r²SCAN run on RuCu48Sn15 (Fmm2) finished: shear modulus = 42 GPa, elastic modulus = 112 GPa
r²SCAN run on NbW15Rh48 (Fmm2) finished: ρ = 14.37 g/cm3, formation energy with respect to competing phases = -1 meV/atom, E_coh = 6.35 eV per atom, D(EF) = 0.73 per eV per atom
r²SCAN run on NiCuBi2 (11-20) surface (P-3m1), spin polarization neglected finished: electron work function = 4.36 eV
r²SCAN run on SrAlSiH (P3m1) finished: ρ = 3.12 g/cm3, formation energy with respect to competing phases = -54 meV/atom, E_coh = 3.62 eV per atom
r²SCAN run on Sc6Cu2Ga (Immm) finished: V/N = 20.3 Å3/atom
r²SCAN run on Ta2NbIr (Fm-3m) finished: shear modulus = 114 GPa, elastic modulus = 298 GPa
r²SCAN run on Sm2Hf2O7 (Fd-3m) finished: V/N = 13.5 Å3/atom
r²SCAN run on NbBO4 (I4_1/amd) finished: V/N = 8.9 Å3/atom [experiment: volume 8.81 Å³/atom (diffraction)]
a fit to the RPA's screening (on r²SCAN's bands) run on Ga2Si2O7 (P2_1/c) finished: screening parameter = 1.43 Å⁻¹
r²SCAN run on Ag8Ga7SbSe8S8 (P1), (101) surface finished: surface energy γ = 0.31 J/m²
r²SCAN+rVV10 run on LaZrRh (I4/mmm) finished: shear modulus = 25 GPa, elastic modulus = 69 GPa
r²SCAN run on Mn6N5 (C2/m) finished: shear modulus = 114 GPa, elastic modulus = 274 GPa
r²SCAN+rVV10 run on AgCd2InS4 (I-42m) finished: ρ = 4.85 g/cm3, formation energy with respect to competing phases = 5 meV/atom, E_coh = 3.27 eV per atom
r²SCAN run on W2GaC (P63/mmc), (10-11) surface finished: surface energy γ = 1.84 J/m²
r²SCAN run on NiFeV4O12 (P-1) finished: ρ = 4.22 g/cm3, formation energy with respect to competing phases = 31 meV/atom, E_coh = 5.71 eV per atom
r²SCAN run on SrTi2As2O (P4/mmm) finished: shear modulus = 27 GPa, elastic modulus = 73 GPa
r²SCAN run on brownmillerite Sr2In2O5 finished: hydrogenic donor ionization energy ED = 35.7 meV, donor Bohr radius = 15.6 Å, ε_static (point-charge screening) = 12.8
r²SCAN run on Sr3Ag4Si4 (Immm) finished: V/N = 22.8 Å3/atom
r²SCAN for the defects, against the other code's G0W0 band edges run on Ba3SrO4 (Pm-3m) finished: p-type limit of EF − EV(G0W0) = 0.79 eV, n-type Fermi-level limit below the G₀W₀ conduction band edge = 0.46 eV
r²SCAN run on Nb4W5 (112) surface (I4/mmm) finished: electron work function = 4.40 eV
r²SCAN run on Zr6CoIn2 (P-62m) finished: bulk modulus K = 105 GPa
a calculation of effective masses (r²SCAN on HSE06's structure, without spin-orbit coupling) run on Pb3O4 (Pbam) finished: energy of the lowest opposite-spin conduction state above the conduction band minimum = 0.00 eV, energy separation to the next conduction band at the CBM = 0.02 eV, smallest separation ΔE_min to the next band for near-edge hole states = 0.55 eV, hole effective mass in the lightest direction = 0.55 m_0, mh* along the heaviest direction = 1.40 m_0, energy separation between the VBM and the opposite-spin valence band edge = 0.00 eV
r²SCAN+rVV10 run on α-PdBi2 (C2/m) finished: ρ = 11.52 g/cm3, formation energy with respect to competing phases = 9 meV/atom, E_coh = 3.37 eV per atom, D(EF) = 0.36 per eV per atom [experiment: density 11.65 g/cm³ (α, X-ray density)]
r²SCAN run on R-Nb2O5 (311) surface finished: ionization energy = 8.87 eV [experiment: Nb2O5 (phase not stated): ionisation energy 7.79 eV]